With HSE06@PBE, we obtain for ordered Ga₀.₇₅Al₀.₂₅N [P3m1] a calculated minimum direct band gap of 3.494 eV. When Ga0.75Al0.25N (alloy, P63mc) is measured, the band gap is 3.95 eV (film, 106 nm, 300 K, spectroscopic ellipsometry).
Calculations on wurtzite ZnTe with PBE0@PBE yield a calculated minimum direct band gap of 2.644 eV. Measurements on ZnTe (P63mc) find a band gap of 2.3 eV (nanostructure, micro-photoluminescence of single nanowires at room temperature).